- LuSe3 (P4/nmm, #129): r2SCAN+rVV10 flat-surface solar absorptance 36 %, plasmonic quality factor −ε1/ε2 at 633 nm 3.50, 633 nm reflectivity 68 %
- Li2IrGe (F-43m, #216): r²SCAN ΔEf -0.5 eV/atom
- LuAgSe2 (P-421m, #113), start: r²SCAN: GW (G0W0 from r2SCAN) calculated VBM–CBM gap 2.1 eV
- GePoO4 (I41/amd): r2SCAN+D4 ΔEf -1.5 eV/atom
- cadmium orthotellurate (R-3, #148): DD-r2SCANH with spin-orbit coupling Eg^dir − Eg (DD-r2SCANH) 0.02 eV
- potassium azide (C2/m, #12): r²SCAN volume per atom 17 Å³/atom; vs experiment: KN3 (I4/mcm): volume 16.62 Å³/atom (diffraction)
- NbAs2S2 (R3m, #160): anisotropic Eliashberg theory in PBEsol superconducting critical temperature Tc (anisotropic Migdal–Eliashberg) 7.3 K
- scandium oxysulfide (P63/mmc, #194): r²SCAN magnetic moment 0.0 μ_B/atom
- Li2RhBi (F-43m, #216): a learned potential, quasi-harmonic to first order, on a structure that the potential relaxed and DFT didn't αc (300 K, MLIP) 16.0 10⁻⁶/K
- mercury(II) metavanadate (C2/m, #12): HSE06 calculated lowest direct bandgap 3.30 eV
- NaPa2TaO8 (I-42m, #121): r2SCAN, of the electrons alone, at long wavelengths birefringence Δn 0.090, index of refraction (n) 2.260
- CsGaSBr2 (Pca21, #29): r²SCAN volume per atom 35 Å³/atom
- Cu3TaTe3Se (R3m, #160): r²SCAN ΔEf -0.4 eV/atom
- ZrMoTc2 (P4/mmm, #123): r²SCAN magnetic moment 0.0 μ_B/atom
- K8Cr4UO18(NO3)2 (P-1, #2): r²SCAN magnetic moment 0.0 μ_B/atom
- RbHClF (R3m): r²SCAN static k value 4
- CsTl(NO3)2 (P-6m2, #187): r²SCAN volume per atom 18 Å³/atom
- inverse spinel MgGa2O4 (Imma): r²SCAN magnetic moment 0.0 μ_B/atom
- LaIrSi3 (I4mm): phonons alone in r2SCAN, at 300 K r2SCAN electron mean free path at 300 K 7.8 nm
- Ca3WO6 (P21/c): DD-r2SCANH with spin-orbit coupling calculated VBM–CBM gap 5.7 eV; vs experiment: band gap 3.6 eV (powder, diffuse reflectance)
- Zn2Al (Cmmm, #65): r²SCAN volume per atom 15 Å³/atom
- YHfTaO6 (P21/c, #14): a calculation of effective masses (r2SCAN on HSE06's structure, without spin-orbit coupling) hole effective mass in the lightest direction 3.50 m_0, maximum eigenvalue of the hole effective-mass tensor 14.38 m_0, energy separation between the highest and second-highest valence bands at the VBM k-point 0.03 eV, minimum CB to CB+1 separation ΔE_min around the CBM 0.00 eV, closest approach in energy of the top valence band to the next lower band around the VBM 0.00 eV, absolute CBM offset between spin channels 0.00 eV
- LaTeCl (P4/nmm, #129): r2SCAN+rVV10, at 300 K with vibrations V(300 K) from r2SCAN with phonon contributions 28.74 Å³/atom
- Sb5Te4 (C2/m, #12): r2SCAN, for the best-conducting or the mean polarisation (remark: above a zero of ε1 at 1.45 eV that is too damped to count) ħω_p of the lowest plasmon (most conductive polarisation or polarisation average) 16.35 eV